{"compound": "Ba3Sr2PbO6", "space_group": "No. 5", "method": "HSE06", "calculated band gap [eV]": 3.52}
{"compound": "C11H12FIN4O3", "space_group": "P1", "method": "r2SCAN+D3(BJ)", "calculated band gap [eV]": 3.16}
{"compound": "rhombohedral bismuth telluride", "system": "+2.4% strain along [0001], no Poisson relaxation", "method": "r2SCAN", "calculated band gap [eV]": 0.83, "experiment": "unstrained Bi2Te3 (rhombohedral tetradymite, R-3m): band gap = 0.17 eV"}
{"compound": "ScIr2Al", "space_group": "No. 225", "system": "at the lattice parameters of ScIr2Cd", "method": "HSE06", "calculated band gap [eV]": 0.00}
{"compound": "C6H4BBrO2", "space_group": "No. 15", "system": "-0.75% biaxial strain parallel to (001)", "method": "TASK", "calculated band gap [eV]": 4.63}
{"compound": "AgCuF6", "space_group": "No. 149", "system": "shear strain of +2.4% between the [1-100] and [0001] directions", "method": "r2SCAN", "calculated band gap [eV]": 0.00}
{"compound": "ordered Sn2.5Si0.5Pb2", "space_group": "No. 8", "method": "HSEsol", "calculated band gap [eV]": 0.00}
{"compound": "MnFe2MgN", "space_group": "No. 123", "system": "+2% equibiaxial strain in (001), other strain components zero", "method": "HSE06", "calculated band gap [eV]": 0.00}
{"compound": "rhombohedral bismuth selenide", "system": "+3% strain along [1-100], no Poisson relaxation", "method": "r2SCAN+rVV10", "calculated band gap [eV]": 0.64, "experiment": "unstrained Bi2Se3 (tetradymite, R-3m): band gap = 0.27 eV (298 K)"}
{"compound": "Mo2IrAg2Pt3", "space_group": "No. 25", "system": "-3% strain along [001], no Poisson relaxation", "method": "r2SCAN+rVV10+SOC", "calculated band gap [eV]": 0.00}
{"compound": "Sc4PtAuAg6", "space_group": "No. 107", "method": "vdW-DF3-opt1", "calculated band gap [eV]": 0.00}
{"compound": "Li4SiGeS6", "space_group": "Cm", "method": "vdW-DF-cx", "calculated band gap [eV]": 1.18}
{"compound": "C6H4F4Br2P2", "space_group": "P-1", "system": "at 1.5 GPa", "method": "RS-DDH", "calculated band gap [eV]": 4.54}
{"compound": "MgCd3Zn2S6", "space_group": "P3m1", "system": "-2% biaxial strain in the (11-20) plane", "method": "HSE06", "calculated band gap [eV]": 2.53}
{"compound": "ordered Hf0.5Ti0.5SnS4", "space_group": "No. 12", "method": "r2SCANh", "calculated band gap [eV]": 1.04}
{"compound": "CoAu5", "space_group": "P4/mmm", "system": "+0.75% biaxial strain in the (001) plane", "method": "PBEsol+DMFT", "calculated band gap [eV]": 0.00}
{"compound": "BaPbTi2O6", "space_group": "No. 25", "method": "HSE12", "calculated band gap [eV]": 3.69}
{"compound": "FeRuPtAu5", "space_group": "No. 25", "method": "HSE06", "calculated band gap [eV]": 0.00}
{"compound": "Cs3H2F", "space_group": "No. 63", "method": "PBEsol", "calculated band gap [eV]": 2.44}
{"compound": "Sr2Ta2O7", "space_group": "Cmc21", "system": "+3% biaxial strain in the (001) plane, other dimensions held", "method": "PBEsol", "calculated band gap [eV]": 2.76, "experiment": "unstrained Sr2Ta2O7 (Cmcm): band gap = 4.55 eV (powder)"}
{"compound": "Gd3S2F4", "space_group": "No. 139", "system": "+3% strain applied along the [001] axis", "method": "PBEsol+SOC", "calculated band gap [eV]": 0.00}
{"compound": "WRu3CoSi5", "space_group": "P4mm", "system": "+2.4% biaxial strain in the (001) plane", "method": "HSE12s", "calculated band gap [eV]": 0.00}
{"compound": "dicobalt boride (Co2B)", "space_group": "No. 140", "system": "spin-paired calculation", "method": "PBEsol", "calculated band gap [eV]": 0.00, "experiment": "Co2B (I4/mcm): band gap = 0 eV (a metal, no gap)"}
{"compound": "Pb2TiBiSe6", "space_group": "No. 148", "method": "r2SCAN-L", "calculated band gap [eV]": 0.00}